PBEsol run on F6 Os1 Rb2 (space group P-3m1) finished: density of states within about 0.4 eV of the Fermi energy = 0.458 states/eV per atom, spin polarisation of the electronic states near the Fermi level = -99.41 %, maximum local spin moment = 1.143 Bohr magnetons
WC run on N6 Y1 Zr5 (space group C2/m), neutral zirconium vacancy (V_Zr) (site 3 of 3), supercell size: 36 atoms finished: density of states within about 0.4 eV of the Fermi energy = 0.249 states/eV per atom
r2SCAN run on Pt1 Pu1 (space group Cmcm) finished: density of states within about 0.4 eV of the Fermi energy = 1.592 states/eV per atom, spin polarisation of the electronic states near the Fermi level = 69.73 %, maximum local spin moment = 5.078 Bohr magnetons
LAK run on WTi2Al3 (space group Amm2) finished: density of states within about 0.4 eV of the Fermi energy = 0.628 states/eV per atom
MS-B86bl run on Sc4PtCu2Ga (space group R-3m), W substituting for Sc (14-fold site), 1 in 16 finished: density of states within about 0.4 eV of the Fermi energy = 0.639 states/eV per atom
vdW-DF-cx run on HfPd4In3 (space group I4/mmm) (remark: doubtful: the k-mesh, or the interpolation on it, may be too coarse) finished: density of states within about 0.4 eV of the Fermi energy = 0.337 states/eV per atom
HSE06 run on Ca2ScRh7P3 (space group I-4m2), La substituting for Ca, 1 in 4 finished: density of states within about 0.4 eV of the Fermi energy = 0.455 states/eV per atom
PBEsol run on Mg1 O4 Os1 (space group P2/c) finished: density of states within about 0.4 eV of the Fermi energy = 0.562 states/eV per atom
HSE06 run on Bi2 Pt3 Se2 (space group I213), tin atom occupying a platinum lattice site (Sn_Pt), 1 in every 12 substituted finished: density of states within about 0.4 eV of the Fermi energy = 0.243 states/eV per atom
optPBE-vdW run on Cu2 Ge1 Mn1 S4 (space group Fmm2) finished: density of states within about 0.4 eV of the Fermi energy = 0.151 states/eV per atom, spin polarisation of the electronic states near the Fermi level = 24.48 %, maximum local spin moment = 4.051 Bohr magnetons [lab value: Cu2 Ge1 Mn1 S4 (Pmn21): ordered moment 4.3 μB (for Mn, neutron diffraction)]
BEEF-vdW run on Ta1 Ti1 W2 (space group F-43m), neutral tungsten vacancy (V_W) (next to 4 Ta and 4 W), supercell size: 32 atoms finished: density of states within about 0.4 eV of the Fermi energy = 1.027 states/eV per atom
HSE06 run on Bi3 Yb4 (space group I-43d), neutral ytterbium antisite on the bismuth site (Yb_Bi), supercell size: 28 atoms finished: density of states within about 0.4 eV of the Fermi energy = 0.360 states/eV per atom
r2SCAN run on HfVMo14 (space group Cmmm) finished: density of states within about 0.4 eV of the Fermi energy = 0.533 states/eV per atom
HSE06 run on Sb1 Se1 Zr1 (space group C2/m), germanium atom occupying an antimony lattice site (Ge_Sb), 1 in every 10 substituted finished: density of states within about 0.4 eV of the Fermi energy = 0.172 states/eV per atom
r2SCAN+D3(BJ) run on Nb1 Se8 Sn2 Zr1 (space group Pm) finished: density of states within about 0.4 eV of the Fermi energy = 0.245 states/eV per atom
r2SCAN+rVV10 run on B2 Ti1 (space group P-3m1), manganese atom occupying a titanium lattice site (Mn_Ti), 1 in every 18 substituted finished: density of states within about 0.4 eV of the Fermi energy = 0.146 states/eV per atom, spin polarisation of the electronic states near the Fermi level = 21.25 %, net μ_spin per cell = 3.507 Bohr magnetons, maximum local spin moment = 3.170 Bohr magnetons